According to HSE06@PBE, ilmenite-type LiTaO<sub>3</sub>(11-20) surface [R-3, #148] (7.9 Å film) has a theoretical band gap of 5.93 eV. Measurements on bulk LiTaO3 (R3c) find a band gap of 4.7 eV.
At the PBE level, a sheet of In2Ga2TeSe3 (remark: doubtful) shows an electron affinity of 3.97 eV.
At the PBEsol level, the (010) surface of KLiAu2S2 [Amm2] (11.7 Å film) (remark: doubtful: the cells may differ in a second way, such as a distortion that only some of them made, so their differences needn't come from the stated change) shows an electron affinity of 2.77 eV.
According to PBE+D3(BJ), a Bi substitutional on Te (Bi<sub>Te</sub>) in Mo1 Nb1 Se2 Te2 [P-6m2, #187] (1 in 8) has a lattice constant a of 3.367 Å, a lattice constant c of 13.62 Å, a mean distance from the doped site to its 3 nearest neighbours of 3.012 Å and a change in volume per atom of 0.092 %.
According to SCAN, a neutral Bi-on-Te antisite (next to 2 Bi and 1 Sb) in a sheet of BiSbTe3 (20-atom cell) (remark: doubtful) has a work function of 5.33 eV.
According to PBEsol+D3, a neutral missing N atom (V<sub>N</sub>) (site 1 of 4) in alpha-Si<sub>3</sub>N<sub>4</sub> (28-atom cell) has a net spin moment of the cell of 1 μB and a largest spin moment on one atom of 0.385 μB.
According to HSE06@PBE, a 2D sheet of Bi2 S1 Te2 [R-3m, #166] (1 layer) has a theoretical band gap of 1.53 eV. Measurements on bulk Bi2 S1 Te2 (R-3m) find a band gap of 0.22 eV (polycrystal, from the Seebeck coefficient against temperature).
According to PBEsol, a Rb substitutional on Cs (Rb<sub>Cs</sub>) in Cs2 Cu1 F6 [Fm-3m, #225] (25% Rb) has a net spin moment of the cell of 2 μB and a largest spin moment on one atom of 0.464 μB.
According to PBEsol, Au2 Cu1 [P-3m1, #164] (remark: doubtful) has a lattice constant a of 2.846 Å.
At the HSE06@PBE level, the (0001) surface plane of quartz (SiO<sub>2</sub>) [P3<sub>1</sub>21, #152] (10.9 Å film) shows a theoretical smallest direct gap of 5.642 eV. In the lab, bulk SiO2 (P42/mnm) shows an optical gap of 8.75 eV (single crystal, 290 K, optical absorption threshold).
At the r²SCAN level, Be1 Ca1 Pb2 Ti1 [P4/nmm, #129] shows a density of states within about 0.2 eV of the Fermi level of 0.328 states/eV per atom, a spin polarisation near the Fermi level of -15.89 % and a largest spin moment on one atom of 1.369 μB.
At the PBEsol level, Co2 Fe1(11-20) surface [P-6m2, #187] (4.9 Å film) shows a mean distance to the nearest neighbour of 2.355 Å, a distance between the film's outermost nuclei of 3.731 Å and a shortest distance between two atoms of 2.338 Å.
At the PBEsol level, a neutral As interstitial in rock-salt ScAs [Fm-3m] (32-atom cell) shows a largest shift of a host atom of 0.285 Å.
According to PBEsol, the (110) surface of IrCoAl2 [Fm-3m] (6.2 Å film) has a surface energy of 2.29 J/m².
At the AM05 level, ordered Hf<sub>0.5</sub>Ti<sub>0.5</sub>O<sub>2</sub>(100) surface [P-42<sub>1</sub>m, #113] (7.1 Å film) shows an ionization potential of 7.38 eV.
According to rSCAN, a Si substitutional on As (Si<sub>As</sub>) in As2 Ga1 In5 N4 [P31m, #157] (1 in 6) (remark: doubtful: it includes the strain energy of another functional's geometry) has a substitution energy of 1.92 eV.
At the PBEsol level, an Al substitutional on Si (Al<sub>Si</sub>) (site 2 of 2) in ordered Si<sub>0.5</sub>Ge<sub>0.5</sub> [P6<sub>3</sub>mc, #186] (1 in 16) shows a substitution energy of 0.54 eV.
According to HSE06, Br4 Cr1 Cu1 [P2/m, #10] has a net moment of 0.50 μB per atom.
According to HSE06@PBE, C1 Li2 O3 [C2/m, #12] has a theoretical band gap of 6.58 eV. In the lab, C1 Li2 O3 (C2/c) shows an optical gap of 7.5 eV (roughly, between 7.1 and 7.6 eV by the onset's assumed shape, at 295 K, by reflection electron energy loss spectroscopy).
At the PBE level, orthorhombic perovskite SrSnO<sub>3</sub>(001) surface [Pnma, #62] (8.7 Å film) shows a mean distance to the nearest neighbour of 2.139 Å, a distance between the film's outermost nuclei of 7.807 Å and a shortest distance between two atoms of 1.967 Å.
According to PBE+D3, a neutral missing Ge atom (V<sub>Ge</sub>) (site 1 of 2) in ordered Si<sub>0.5</sub>Ge<sub>2.5</sub>N<sub>4</sub> [I-4, #82] (28-atom cell, from the pure elements) (remark: doubtful: it includes the strain energy of another functional's geometry) has a defect formation energy of 7.07 eV.
At the PBE0 level, Ga1 La1 O3 [Imma, #74] shows a theoretical band gap of 5.99 eV. Experimentally, Ga1 La1 O3 (orthorhombic perovskite, Pnma) has a band gap of 4.4 eV.
At the PBE level, neutral F in an interstitial position (F<sub>i</sub>) in Ga1 In1 O3 [P6<sub>3</sub>/mmc, #194] (30-atom cell) (remark: doubtful) shows a net spin moment of the cell of 0.997 μB and a largest spin moment on one atom of 0.210 μB.
According to PBEsol, Li1 Na1 O6 Ta2 [R3, #146] has an elastic constant C44 of 78.75 GPa, a Poisson's ratio (Hill average) of 0.227, a longitudinal speed of sound in a polycrystal of 5.690 km/s, a transverse speed of sound in a polycrystal of 3.383 km/s and an elastic Debye temperature of 496.7 K.